At the GGA-PBEsol level, cubic boron arsenide (external pressure of 5 GPa) shows a mean κ_lat (T = 300 K) of 1215 W/m-K and an average κ_L at 300 K (isotopically pure) of 1388 W/m-K. When BAs (zincblende, F-43m) at ambient pressure is measured, the thermal conductivity is 1200 W/(m K) (single crystal, two-step CVT growth).

At the PET-OMat-S (machine-learned potential) level, HfNiSi (F-43m, No. 216) (remark: doubtful) shows a mean κ_lat (T = 300 K) of 31.86 W/m-K and an average κ_L at 300 K (isotopically pure) of 32.47 W/m-K.

At the PET-MAD-S 1.6+D3(BJ) (machine-learned potential) level, 2H-MoSSe (P63mc) (+2% biaxial strain in the (0001) plane) shows a mean κ_lat (T = 300 K) of 37.46 W/m-K, a 300 K lattice thermal conductivity (LTC) transverse to the c axis of 55.20 W/m-K, a lattice contribution to the c-axis thermal conductivity at 300 K of 1.980 W/m-K and an average κ_L at 300 K (isotopically pure) of 42.30 W/m-K.

According to PET-MAD-S 1.6 (machine-learned potential), Al2BAs3 (P3m1, No. 156) (+1.2% shear deformation between [1-100] and [0001]) has a mean κ_lat (T = 300 K) of 46.05 W/m-K, a 300 K lattice thermal conductivity (LTC) transverse to the c axis of 47.22 W/m-K, a lattice contribution to the c-axis thermal conductivity at 300 K of 43.70 W/m-K and an average κ_L at 300 K (isotopically pure) of 46.29 W/m-K.

According to PET-MAD-S 1.6+D3(BJ) (machine-learned potential), zinc-blende aluminum arsenide (F-43m, No. 216) (+2% isotropic strain within the (111) plane) has a mean κ_lat (T = 300 K) of 85.67 W/m-K, a 300 K lattice thermal conductivity (LTC) transverse to the c axis of 85.67 W/m-K, a lattice contribution to the c-axis thermal conductivity at 300 K of 85.67 W/m-K and an average κ_L at 300 K (isotopically pure) of 85.67 W/m-K. Experimentally, unstrained AlAs (F-43m) has a thermal conductivity of 84 W/(m K) (bulk, approximate value). Experimentally, unstrained AlAs (sphalerite, F-43m) has a thermal conductivity of 84 W/(m K) (300 K). Experimentally, unstrained AlAs (zincblende, F-43m) has a thermal conductivity of 91 W/(m K) (298 K).

According to PET-OMat-S (machine-learned potential), sinoite (disilicon dinitride oxide) (uniaxial strain ε = +3% along [010]) has a mean κ_lat (T = 300 K) of 68.36 W/m-K and an average κ_L at 300 K (isotopically pure) of 69.41 W/m-K.

According to PET-OMat-S+D3(BJ) (machine-learned potential), GaAlSb2 (P-4m2) (+1.5% biaxial strain in the (001) plane) has a mean κ_lat (T = 300 K) of 30.41 W/m-K, a 300 K lattice thermal conductivity (LTC) transverse to the c axis of 31.20 W/m-K, a lattice contribution to the c-axis thermal conductivity at 300 K of 28.84 W/m-K and an average κ_L at 300 K (isotopically pure) of 31.01 W/m-K.

According to GGA-PBEsol, 3C-aluminum nitride has a mean κ_lat (T = 300 K) of 285.2 W/m-K and an average κ_L at 300 K (isotopically pure) of 285.7 W/m-K. In experiments on AlN (phase not stated), the thermal conductivity is 266 W/(m K) (ceramic, 293 K, sintered 96 h at 1900 C with Y2O3, grain boundary phase eliminated, 0.04 wt% O, laser flash).

At the PET-MAD-S 1.6 (machine-learned potential) level, lead metaantimonate (PbSb2O6) (P-31m, No. 162) (-1% isotropic strain within the (0001) plane) shows a mean κ_lat (T = 300 K) of 5.272 W/m-K, a 300 K lattice thermal conductivity (LTC) transverse to the c axis of 6.689 W/m-K, a lattice contribution to the c-axis thermal conductivity at 300 K of 2.436 W/m-K and an average κ_L at 300 K (isotopically pure) of 5.300 W/m-K.

At the PET-OMAD-S (machine-learned potential) level, α-sodium metaaluminate shows a mean κ_lat (T = 300 K) of 18.18 W/m-K, a 300 K lattice thermal conductivity (LTC) transverse to the c axis of 22.10 W/m-K, a lattice contribution to the c-axis thermal conductivity at 300 K of 10.34 W/m-K and an average κ_L at 300 K (isotopically pure) of 18.19 W/m-K.

At the GGA-PBEsol level, zinc-blende cadmium(II) sulfide shows a mean κ_lat (T = 300 K) of 15.92 W/m-K and an average κ_L at 300 K (isotopically pure) of 16.82 W/m-K. In the lab, CdS (P63mc) shows a thermal conductivity of 20 W/(m K) (283 K, handbook value).

According to PET-OMAD-S (machine-learned potential), rutile ZnF2 (P42/mnm) (+2% biaxial strain in the (001) plane) has a mean κ_lat (T = 300 K) of 6.373 W/m-K, a 300 K lattice thermal conductivity (LTC) transverse to the c axis of 5.426 W/m-K, a lattice contribution to the c-axis thermal conductivity at 300 K of 8.268 W/m-K and an average κ_L at 300 K (isotopically pure) of 6.432 W/m-K.

According to GGA-PBEsol, rock-salt NaCl (Fm-3m) (at 4 GPa) (remark: doubtful) has a mean κ_lat (T = 300 K) of 11.33 W/m-K and an average κ_L at 300 K (isotopically pure) of 11.60 W/m-K. Measurements on NaCl (Fm-3m) at ambient pressure find a thermal conductivity of 6.4 W/(m K) (300 K).

According to PET-OMat-S (machine-learned potential), GeSi3 (P3m1, No. 156) (-0.8% isotropic strain within the (0001) plane) has a mean κ_lat (T = 300 K) of 66.51 W/m-K, a 300 K lattice thermal conductivity (LTC) transverse to the c axis of 73.49 W/m-K, a lattice contribution to the c-axis thermal conductivity at 300 K of 52.53 W/m-K and an average κ_L at 300 K (isotopically pure) of 75.01 W/m-K. Experiment gives Si0.75Ge0.25 (alloy, amorphous) a thermal conductivity of 0.76 W/(m K) (298 K, sputtered film, out-of-plane), a thermal conductivity of 0.76 W/(m K) (298 K, cross-plane, sputtered film) and a thermal conductivity of 0.76 W/(m K) (film, differential 3-omega).

At the GGA-PBEsol level, zinc-blende ZnS shows a mean κ_lat (T = 300 K) of 40.58 W/m-K and an average κ_L at 300 K (isotopically pure) of 46.99 W/m-K. As measured, ZnS (F-43m) has a thermal conductivity of 26.4 W/(m K) (zincblende, 273 K, mineral).

At the PET-OMat-S+D3(BJ) (machine-learned potential) level, sphalerite-type cadmium telluride shows a mean κ_lat (T = 300 K) of 5.000 W/m-K and an average κ_L at 300 K (isotopically pure) of 5.111 W/m-K. As measured, it has a thermal conductivity of 0.06 W/(cm K) (298 K, approximate value).